Computed values

HSE06 hybrid DFT predicts that a (11-20)-oriented LaAuO surface (No. 166) (4.1 Å film) has a calculated direct band gap of 1.758 eV. HSE06 hybrid DFT predicts that alpha-GaBr2 (Pnna) has a calculated direct band gap of 4.034 eV. HSE06 hybrid DFT gives the (110) surface of KHgTlTe (F-43m) (11.3 Å film) (remark: doubtful: the cells may differ in a second way, such as a distortion that only some of them made, so their differences needn't come from the stated change) a calculated direct band gap of 1.769 eV. r2SCAN meta-GGA predicts that ZIS (No. 186) has a calculated direct band gap of 0.493 eV. When it is measured, the band gap is 2.4 eV (hexagonal, powder, UV-vis diffuse reflectance). DFT-LDA gives the (10-10) surface of MgCd2Se3 (P-3m1) (6.8 Å film) a calculated direct band gap of 0.835 eV. PBEsol+U predicts that the (001) surface of MgV2O6 (C2/c) (10.8 Å film) has a calculated direct band gap of 2.900 eV. HSE12s+SOC predicts that an isolated sheet of Sn3S3Se2Te (No. 8) (1 layer) has a calculated direct band gap of 0.710 eV. HSE06 hybrid DFT gives a (010)-oriented CuAlSTe surface (No. 9) (15.9 Å film) a calculated direct band gap of 2.411 eV. GW (G0W0@r²SCAN) gives GaAl2As3 (No. 186) a calculated direct band gap of 2.099 eV. DFT-LDA predicts that a sheet of Cu2SnCl6 (R3) (2 layers) has a calculated direct band gap of 0.709 eV. HSE12 predicts that ordered In0.2Ga0.8As0.8Sb0.2 (No. 44) has a calculated direct band gap of 0.930 eV. HSE06 hybrid DFT gives a (110)-oriented AuSbTe surface (No. 15) (12.6 Å film) a calculated direct band gap of 0.758 eV. DFT (PBEsol) gives Cs2GeSeTe (No. 11) a calculated direct band gap of 1.116 eV. r2SCAN meta-GGA predicts that the (11-20) surface of CdZn2STe2 (P3m1) (6.4 Å film) has a calculated direct band gap of 2.120 eV. HISS gives a (100)-oriented ordered Cd0.5Zn0.5S0.5Se0.5 surface (No. 31) (6.1 Å film) a calculated direct band gap of 3.444 eV. In experiments on Cd0.5Zn0.5S0.5Se0.5 (wurtzite, P63mc), the band gap is 2.45 eV (film, 300 K, optical transmission). HSE06 hybrid DFT predicts that InGeO3 (No. 162) has a calculated direct band gap of 3.031 eV.